{"formula": "In₂Ni₆SbSn", "sg": "P6̄m2", "xc": "DFT-r2SCAN", "cell volume per atom [A^3/atom]": 15}
{"formula": "AsBa₄P₃Ru₄", "sg": "I4mm", "xc": "DFT-HSE06", "cell volume per atom [A^3/atom]": 28}
{"formula": "Cr₆V", "sg": "C2/m", "xc": "DFT-PBEsol", "cell volume per atom [A^3/atom]": 11}
{"formula": "GeRuSi", "sg": "P4/nmm", "xc": "DFT-PBEsol", "cell volume per atom [A^3/atom]": 15}
{"formula": "scandium monosulfide (ScS)", "sg": "P6₃/mmc", "xc": "DFT-PBEsol", "cell volume per atom [A^3/atom]": 17, "measured": "ScS (Fm-3m): volume = 17.23 Å³/atom (diffraction)"}
{"formula": "Sr4TeSeH4", "sg": "P2/m", "xc": "DFT-r2SCAN", "cell volume per atom [A^3/atom]": 22}
{"formula": "Cr2Rh3Pt4", "sg": "C2/m", "xc": "PET-OMat-S (machine-learned potential)", "remark": "not the ground state", "cell volume per atom [A^3/atom]": 14}
{"formula": "As₇P₅Te₁₂", "sg": "Cm", "xc": "rVV10", "cell volume per atom [A^3/atom]": 28}
{"formula": "Ag₅Ga₆Mg", "sg": "C2/m", "xc": "r2SCAN+D3(BJ)-ATM", "cell volume per atom [A^3/atom]": 17}
{"formula": "Al₃CoNi₃", "sg": "Imm2", "xc": "DFT-r2SCAN", "cell volume per atom [A^3/atom]": 12}
{"formula": "TaTi₂Zn", "sg": "P4/mmm", "xc": "DFT-PBEsol", "cell volume per atom [A^3/atom]": 16}
{"formula": "Al₄Ga₅InP₆Sb₄", "sg": "C2", "xc": "DFT-HSE06", "cell volume per atom [A^3/atom]": 24}
{"formula": "Ag₂CuY₃", "sg": "P4/mmm", "xc": "vdW-DF3-opt1", "cell volume per atom [A^3/atom]": 22}
{"formula": "PV₃", "sg": "Pm3̄n", "xc": "DFT-r2SCAN", "cell volume per atom [A^3/atom]": 12}
{"formula": "Ge4Sn5SiC6", "sg": "Cm", "xc": "DFT-PBEsol", "cell volume per atom [A^3/atom]": 17}
{"formula": "CGe₂Si", "sg": "Pmn2₁", "xc": "DFT-r2SCAN", "cell volume per atom [A^3/atom]": 16}